First-principles data

When BeSe (P4/nmm, No. 129) is calculated with PET-OMAD-S+D3(BJ) (machine-learned potential), the atomic volume is 17 Å³ per atom.
When HfIrPtAu (Pmmm) is calculated with LDA, the atomic volume is 16 Å³ per atom.
When Cu2SrP (I-4m2, No. 119) is calculated with PBEsol, the atomic volume is 19 Å³ per atom.
We ran PET-OMat-S (machine-learned potential) on MgCd5Se4Te2 (P3m1, No. 156) and found that its atomic volume is 31 Å³ per atom.
We ran BLYP+D3(BJ) on hexagonal HgO (+4.5% isotropic strain within the (11-20) plane) and found that its atomic volume is 18 Å³ per atom. Experiment gives unstrained HgO (Imm2) a volume of 16.13 Å³/atom (diffraction).
We ran PBEsol on Ta3RuN4 (P-3m1) and found that its atomic volume is 10 Å³ per atom.
When ordered CdS0.25Se0.5Te0.25 (P4/mmm, No. 123) is calculated with PBEsol, the atomic volume is 23 Å³ per atom.
We ran rev-vdW-DF2 on HfSeS (P-3m1, No. 164) (SL with (m, n) = (4, 4)) and found that its atomic volume is 23 Å³ per atom.
When Al2CuW (I4/mmm, No. 139) is calculated with OFR2, the atomic volume is 14 Å³ per atom.
When Rb3NaI8 (Cm) is calculated with r2SCAN, the atomic volume is 49 Å³ per atom.
When Rh (R-3m, No. 166) is calculated with PBEsol, the atomic volume is 14 Å³ per atom. Measurements on Rh (Fm-3m) find a volume of 13.75 Å³/atom (diffraction).
We ran PET-OMAD-S (machine-learned potential) on ordered AgAlS0.5Te1.5 (C2, No. 5) and found that its atomic volume is 27 Å³ per atom.
We ran r2SCAN on In5As2Sb3 (R3m) and found that its atomic volume is 33 Å³ per atom.
We ran LDA on Al7P2Bi3Sb2 (R3m, No. 160) and found that its atomic volume is 27 Å³ per atom.
When rock-salt ZrN (Fm-3m, No. 225) (-1.5% uniaxial strain parallel to [111]) is calculated with LDA, the atomic volume is 11 Å³ per atom. In the lab, unstrained ZrN (Fm-3m) shows a volume of 11.99 Å³/atom (diffraction).
When Ba2SH2 (I4/mmm, No. 139) is calculated with HSE06, the atomic volume is 23 Å³ per atom.
When beta-Ge3N4 (P63/m) (at 15 GPa) is calculated with PBEsol, the atomic volume is 12 Å³ per atom.
We ran r2SCAN+rVV10 on V2CuO4 (Fd-3m, No. 227) (remark: not the ground state) and found that its atomic volume is 10 Å³ per atom.
When Hg2Zn4Se4TeS (Cm, No. 8) is calculated with r2SCAN, the atomic volume is 25 Å³ per atom.
When ordered CuGa0.5Al0.5SeS (P1, No. 1) is calculated with rMS-RPBEl, the atomic volume is 20 Å³ per atom.
When RbO (Cmce, No. 64) is calculated with r2SCAN+D3(BJ)-ATM, the atomic volume is 22 Å³ per atom.
When ordered Sb2S0.5Se1.5Te (R3m, No. 160) is calculated with r2SCAN+D3(BJ), the atomic volume is 28 Å³ per atom.
We ran r2SCAN+SOC on In5Ag (P4/mmm, No. 123) and found that its atomic volume is 24 Å³ per atom.
When CdRh2Pt (Cmmm, No. 65) is calculated with r2SCAN, the atomic volume is 15 Å³ per atom.